Calculated properties

According to r²SCAN, Y2TaAsO8 in Cm (-1% biaxial strain in the (100) plane) has a CBM effective mass of 1.49 m_e. According to PBEsol, orthorhombic HfZr2N3 in Cmcm, orthorhombic has a volume of 12 Å³ per atom. At the PET-OMat-S (machine-learned potential) level, orthorhombic InBPAs in Pmm2, orthorhombic shows a Debye temperature ΘD from the average sound velocity of 281.5 K. According to PBEsol, monoclinic YInAl2N4 in C2/m, monoclinic has a Debye temperature ΘD from the average sound velocity of 671.9 K. According to r²SCAN, tetragonal K2ClI in P4/mmm, tetragonal has a volume of 39 Å³ per atom. According to PBEsol, tetragonal PbBaZr2O6 in P4/mmm, tetragonal has a volume of 14 Å³ per atom. According to SevenNet-0 (machine-learned potential), MgCdZn2S4 in Cm (remark: without LO-TO splitting) has a highest-frequency Γ mode without LO–TO splitting of 316 1/cm. According to AM05, rhombohedral KBe2BO3F2 in R32, rhombohedral has a CBM effective mass of 0.59 m_e. At the PBE level, tetragonal PtNi3Ge2Si2 in P4mm, tetragonal (-2% biaxial strain in the (001) plane) shows a density of states within about 0.2 eV of the Fermi energy of 0.321 states/eV per atom, an energy relative to the unstrained structure of 8.345 meV per atom and an average in-plane stress (σxx + σyy)/2 (tensile > 0) of -5.130 GPa. According to PBEsol, trigonal Ni2In2Bi in P3m1, trigonal has a density of states within about 0.2 eV of the Fermi energy of 0.508 states/eV per atom. At the PBE level, cubic TaNbCo4 in F-43m, cubic (no spin) shows a density of states within about 0.2 eV of the Fermi energy of 1.542 states/eV per atom. At the r²SCAN level, orthorhombic Si5C4Ge in Imm2, orthorhombic (-0.75% biaxial strain in the (001) plane) shows a volume of 12 Å³ per atom. At the rSCAN level, cubic FeTe (iron telluride) in Fm-3m, cubic (remark: not the ground state) shows a magnetization M of 1.6 μB/atom. At the LDA level, CsZn2Al2 in I4/mmm shows a D_calc of 4.554 g/cc, a mean NN distance of 2.813 Å, a unit-cell edge length a of 4.605 Å and a mean bond length between the Cs site and its 16 nearest neighbours of 3.573 Å. According to PBEsol, orthorhombic MgSiO3 (magnesium metasilicate) in Imm2, orthorhombic (started as Cm) has a calculated band gap of 4.6 eV. Experimentally, MgSiO3 (enstatite, Pbca) has a band gap of 8.8 eV (300 K, normal-incidence specular reflectance). At the PET-OMAD-S (machine-learned potential) level, KAlSTe in Pmm2 shows a heat of formation of -0.8 eV/atom. At the LAK level, tetragonal Au4VO4 in I-42m, tetragonal shows a density of states within about 0.2 eV of the Fermi energy of 0.299 states/eV per atom. At the SevenNet-0 (machine-learned potential) level, trigonal Zn2SeTe in P3m1, trigonal shows a Hill shear modulus of 14.31 GPa, a polycrystalline Young's modulus (Hill) of 38.89 GPa, a C11 of 65.98 GPa, a C12 of 38.66 GPa, a C13 of 30.31 GPa and a C33 of 83.28 GPa. At the PBEsol level, an isolated sheet of W2MoSe6 shows a harmonic average of the effective mass of holes over crystal directions of 0.505 m_e. At the PBEsol level, cubic MoW3 in Fm-3m, cubic shows a volume of 16 Å³ per atom. According to PBEsol, SnCd3Se2Te2 in C2/m (-1% biaxial strain in the (001) plane) has a largest Sn–ligand distance in the first coordination shell of 3.043 Å and an out-of-plane strain ε⊥ for the (001) orientation of 0.846 %. At the PBE level, GeIn2S2Te2 in I-4m2 shows a heat of formation of -0.2 eV/atom. According to PBE, rhombohedral NaLiTaNbO6 in R3, rhombohedral has a heat of formation of -2.6 eV/atom. At the MACE-MPA-0 (machine-learned potential) level, rhombohedral Cr2AlTaSe6 in R3, rhombohedral shows a Hill shear modulus of 39.82 GPa, a polycrystalline Young's modulus (Hill) of 97.99 GPa, a C11 of 120.8 GPa, a C12 of 37.93 GPa, a C13 of 34.98 GPa and a C33 of 92.27 GPa. At the GFN1-xTB (tight binding) level, anatase titanium dioxide in I41/amd, tetragonal (-1.5% biaxial strain in the (001) plane) shows a volume of 10 Å³ per atom. In the lab, unstrained TiO2 (I41/amd) shows a volume of 12.01 Å³/atom (diffraction). At the PET-OMat-S (machine-learned potential) level, cubic Au4NBr in P-43m, cubic shows a C11 of 54.17 GPa, a C12 of 59.13 GPa and a C44 of 7.05 GPa. According to PBE, a sheet of Ti2Se3S (+4.5% biaxial strain in its plane) has a mean NN distance of 2.527 Å, a vertical distance between the top and bottom atoms of 3.160 Å, a minimum first-shell distance around Ti of 2.439 Å and a largest Ti–ligand distance in the first coordination shell of 2.711 Å. According to SevenNet-0 (machine-learned potential), monoclinic InGaO3 in C2/m, monoclinic has a heat of formation of -1.7 eV/atom. At the BLYP level, CuScNF in P3m1 shows a lowest optical-branch frequency at the BZ center (negative for an imaginary mode) of -104.8 1/cm. At the RPBE level, trigonal PbAlGeH in P3m1, trigonal shows a heat of formation of 0.2 eV/atom. At the PBE+U level, NaNbV2O8 in Pmmn shows a highest spin moment of any atom of 0.000 μ_B. At the PBE level, HfSiSe in P4/nmm shows a volume of 18 Å³ per atom. As measured, it has a volume of 18.27 Å³/atom (diffraction).